Simulation summary

Task: estimate the HSE06 hybrid DFT result for intermetallic BaMg<sub>3</sub>La<sub>2</sub> (No. 123).
Answer: computed band gap E<sub>g</sub> 0.00 eV

Q: What does HSEsol give for lithium palladium zinc oxide (Li<sub>2</sub>PdZnO<sub>4</sub>) (No. 10)?
A: The computed band gap E<sub>g</sub> is 1.94 eV.

Task: estimate the HISS result for intermetallic Ta<sub>3</sub>Ti<sub>3</sub>In<sub>2</sub> (No. 107).
Answer: computed band gap E<sub>g</sub> 0.00 eV

Q: What does r2SCAN meta-GGA give for the (001) surface of calcium copper phosphide (CaCu<sub>4</sub>P<sub>2</sub>) (No. 136) (5.6 Å slab)?
A: The computed band gap E<sub>g</sub> is 0.00 eV.

Q: What does r2SCAN meta-GGA give for strontium sodium selenide (SrNa<sub>2</sub>Se<sub>2</sub>) (No. 164)?
A: The computed band gap E<sub>g</sub> is 3.06 eV.

Q: What does AM05 give for Ca4 Mo1 O16 Se1 W2 (No. 3)?
A: The computed band gap E<sub>g</sub> is 3.62 eV.

Q: What does HSEsol give for a (110)-oriented ordered Ba<sub>0.25</sub>Ca<sub>0.75</sub>Se surface (No. 123) (9.2 Å slab)?
A: The computed band gap E<sub>g</sub> is 2.93 eV.

Task: estimate the DD-r²SCANH result for yttrium silver selenide (YAgSe<sub>2</sub>) (No. 10).
Answer: computed band gap E<sub>g</sub> 2.64 eV

Task: estimate the vdW-DF-cx result for As1 H1 Li2 Sr1 (No. 63).
Answer: computed band gap E<sub>g</sub> 1.18 eV

Q: What does HSE06 hybrid DFT give for a (110)-oriented ordered Sn<sub>0.25</sub>Si<sub>0.25</sub>Ge<sub>0.5</sub> surface (No. 44) (d<sub>slab</sub> = 3.9 Å, hydrogen termination)?
A: The computed band gap E<sub>g</sub> is 3.67 eV.

Task: estimate the HISS result for the (110) surface of Pd4Cu5 (I4/mmm) (11.3 Å film).
Answer: computed band gap E<sub>g</sub> 0.00 eV

Task: estimate the HSE06 hybrid DFT result for a (110)-oriented L21 TiPd<sub>2</sub>Al surface (15.3 Å slab).
Answer: computed band gap E<sub>g</sub> 0.00 eV

Q: What does PBEsol+DMFT give for a (10-10)-oriented intermetallic Y<sub>6</sub>MnSn<sub>2</sub> surface (No. 189) (7.0 Å slab)?
A: The computed band gap E<sub>g</sub> is 0.00 eV.

Task: estimate the HSE06 hybrid DFT result for a (100)-cut slab of intermetallic Ag<sub>4</sub>Zn<sub>5</sub> (approx. thickness: 8 Å, orientation: {110} (parent cubic basis), substitution: Cu for outermost Ag).
Answer: computed band gap E<sub>g</sub> 0.00 eV

Q: What does HISS give for FeCo2 (C2/m)?
A: The computed band gap E<sub>g</sub> is 0.00 eV.

Q: What does r2SCAN meta-GGA give for the (100) surface of Li2HgHF6 (C2/m) (8.4 Å film)?
A: The computed band gap E<sub>g</sub> is 0.00 eV.

Q: What does r2SCAN meta-GGA give for Hf2Ni2GaBi (I-42d) (remark: doubtful)?
A: The computed band gap E<sub>g</sub> is 0.45 eV.

Task: estimate the HSE06+D3 result for a free-standing 2D crystal of F2 O6 P2 Sn1 (No. 147) (thickness 1 layer).
Answer: computed band gap E<sub>g</sub> 6.82 eV

Task: estimate the HSE06 hybrid DFT result for a (11-20)-oriented intermetallic Pd<sub>2</sub>Cu<sub>7</sub> surface (No. 162) (9.0 Å slab).
Answer: computed band gap E<sub>g</sub> 0.00 eV

Task: estimate the HSE06 hybrid DFT result for As2 Mg1 Sb2 Si2 Zn1 (No. 5).
Answer: computed band gap E<sub>g</sub> 1.12 eV

Q: What does HSE06 hybrid DFT give for the (10-10) surface of thorium nitride fluoride (ThNF) (No. 166) (4.6 Å slab)?
A: The computed band gap E<sub>g</sub> is 1.81 eV.
In the lab, bulk ThNF (R-3m) shows a band gap of 3.0 eV (approximate experimental value).

Task: estimate the r2SCAN meta-GGA result for intermetallic InSn<sub>3</sub>Bi (No. 11).
Answer: computed band gap E<sub>g</sub> 0.00 eV

Task: estimate the HSE12 result for a (001)-cut slab of intermetallic CuSn<sub>2</sub> (with a thickness of about 12 Å).
Answer: computed band gap E<sub>g</sub> 0.00 eV

Q: What does N12-SX give for Cs3 La3 S5 Te1 (No. 8)?
A: The computed band gap E<sub>g</sub> is 3.07 eV.